* MnAl₂ (space group P6/mmm, hexagonal): PBEsol+DMFT (remark: not the ground state) long-time d-shell moment in the paramagnet (maximum over sites) 2.457 Bohr magnetons, maximum equal-time d-shell moment 2.960 Bohr magnetons
* Co₂PdSi₂ (space group P4/mbm, tetragonal): DFT (PBEsol) minimum optical phonon frequency ω_min at the Γ point (imaginary modes negative) 26.33 cm-1, ρph(300 K) in the ab plane 23.50 uOhm cm, phonon-limited electrical resistivity ρc at 300 K 12.33 uOhm cm, electron-phonon coupling parameter 0.269, 300 K electron mean free path 7.550 nm
* LiCuGa₂Se₄ (space group I4̄2m, tetragonal): PET-OMat-S (machine-learned potential) K0 48 GPa
* HfTa₂Zr₃N₆ (space group P6̄m2, hexagonal): DFT (PBEsol) second-order elastic constant C33 556.4 GPa, second-order elastic constant C44 132.5 GPa, Poisson's ratio from the Hill-averaged bulk and shear moduli 0.266, longitudinal sound speed in the polycrystalline material 6.812 km/s, S-wave velocity of the polycrystalline material 3.846 km/s, Debye temperature from elastic constants 569.0 K
* InAl5P4Bi2 (space group P3m1): PET-MAD-S 1.6 (machine-learned potential) formation energy -0.34 eV atom⁻¹
* KAl₂NbO₆ (space group R3, rhombohedral): DFT (PBEsol) formation energy -2.64 eV atom⁻¹
* Mo₃B₄ (space group Immm, orthorhombic): r2SCAN meta-GGA atomic volume 9.6 Å³/atom
* 2H-SnS₂, +0.75% shear, axes [0001] and [112̄0]: r²SCAN+D3(BJ) minimum optical phonon frequency ω_min at the Γ point (imaginary modes negative) 208.7 cm-1
* Li₂RuZnC₆N₆ (space group Fm3̄m, cubic): WC calculated direct gap Eg,dir 3.261 eV
* Ba₂HfZrP₄ (space group P2/m, monoclinic): HSE06 hybrid DFT density of electronic states g(E) within roughly 0.2 eV on either side of the Fermi level 0.078 states/eV per atom
* RuAgZnSn (space group F4̄3m, cubic), using the RuRhZnSn cell parameters: DFT (PBEsol) (remark: doubtful: differences from other cells or methods may come from unequal k-meshes, smearings or other settings) minimum optical phonon frequency ω_min at the Γ point (imaginary modes negative) 148.7 cm-1
* Ti7InN2 (space group Fm-3m): DFT (PBEsol) K0 172 GPa
* CsRbSe (space group P42/mmc): DFT (PBEsol) static k value 6.7
* ZrIn3 (space group I4/mmm), +2.4% biaxial strain in the (001) plane, other dimensions held: r2SCAN meta-GGA mean NN distance 3.081 Å, smallest first-neighbour distance of indium 3.081 Å, largest In–ligand distance in the first coordination shell 3.295 Å
* MnAlF₅ (space group Immm, orthorhombic), ε_biax = +2.4% in the (100) plane: mTASK calculated electronic band gap 6.75 eV
* Sn2MgO2Cl2 (space group C2/m): r²SCAN+rVV10 atomic volume 19.6 Å³/atom
* SnGe3Se3Te (space group Pm): r²SCAN+rVV10 CBM effective mass 0.51 m₀
* FrNa₂AsS₄ (space group I4̄2m, tetragonal): r2SCAN meta-GGA static k value 6.8
* SmNi₂P₂ (space group Fmmm, orthorhombic), ε_biax = +2% in the (001) plane: DFT (PBEsol) density of electronic states g(E) within roughly 0.4 eV on either side of the Fermi level 1.758 states/eV per atom, maximum spin magnetic moment on a single atom 5.442 Bohr magnetons, E_strain 8.220 meV per atom, avg. in-plane stress (+ = tension) 4.489 GPa
* HfRh₂Ga (space group I4/mmm, tetragonal): DFT (PBEsol) density of electronic states g(E) within roughly 0.4 eV on either side of the Fermi level 0.559 states/eV per atom, maximum phonon frequency at Γ (simulation cell) 207.4 cm-1
* Rb2CdF4 (space group I4/mmm), +1.6% biaxial strain in the (001) plane: DFT-LDA atomic volume 18.4 Å³/atom
* In5P2AsNSb (space group Cm): BLYP (remark: doubtful: it includes the strain energy of another functional's geometry) formation energy referenced to the Cm phases of In₅P₂As₂Sb and In₅P₂N₂Sb 18.08 meV per atom
* Zn₄SSe₃ (space group P3m1, trigonal), under 1.5 GPa: Stillinger-Weber (force field) minimum optical phonon frequency ω_min at the Γ point (imaginary modes negative) 56.68 cm-1
* WCu2Ni (space group Pmmm): r2SCAN meta-GGA volumetric mass density 12.43 g/cm^3, mean NN distance 2.504 Å, lattice constant a 2.562 Å, lattice constant b 3.687 Å, c-axis lattice parameter 5.230 Å, mean Cu-site bond distance (CN = 12) 2.595 Å
* Sc₂NO (space group R3̄m, rhombohedral): DFT-LDA atomic volume 10.7 Å³/atom
* TiSnPtS₆ (space group P3m1, trigonal), +1.8% shear, axes [11̄00] and [112̄0]: rVV10 (remark: doubtful: the cells may differ in a second way, such as a distortion that only some of them made, so their differences needn't come from the stated change; without LO-TO splitting) ω_max(Γ) 350 cm-1
* BaHfN2 (space group P4/nmm): DFT (PBEsol) (remark: doubtful) static k value 33.2
* Ta₃Mn₂ (space group R3̄m, rhombohedral): HSE06 hybrid DFT K0 227 GPa
* HfTiMoPd (space group F4̄3m, cubic), using the HfTiMoCu cell parameters: DFT (PBEsol) electron-phonon coupling parameter 0.121, 300 K electron mean free path 16.72 nm
* SnGeSe₂ (space group Cm, monoclinic): DFT-LDA (remark: doubtful: it includes the strain energy of another functional's geometry) formation energy -0.33 eV atom⁻¹
* Ba₂Bi₃ (space group Immm, orthorhombic), ε_biax = -2% in the (001) plane: r2SCAN meta-GGA atomic volume 38.1 Å³/atom; vs observed: unstrained Ba2Bi3 (Immm): volume 38.43 Å³/atom (293 K, diffraction)
* Al3PSb2 (space group I-4m2), at 6 GPa: DFT (PBEsol) (remark: doubtful: two programs disagree under PBEsol) orientation-averaged phonon thermal conductivity at 300 K 13.19 W m⁻¹ K⁻¹, κph(300 K) perpendicular to the c axis 15.84 W m⁻¹ K⁻¹, direction-averaged lattice contribution to the thermal conductivity at 300 K with every element isotopically pure 13.30 W m⁻¹ K⁻¹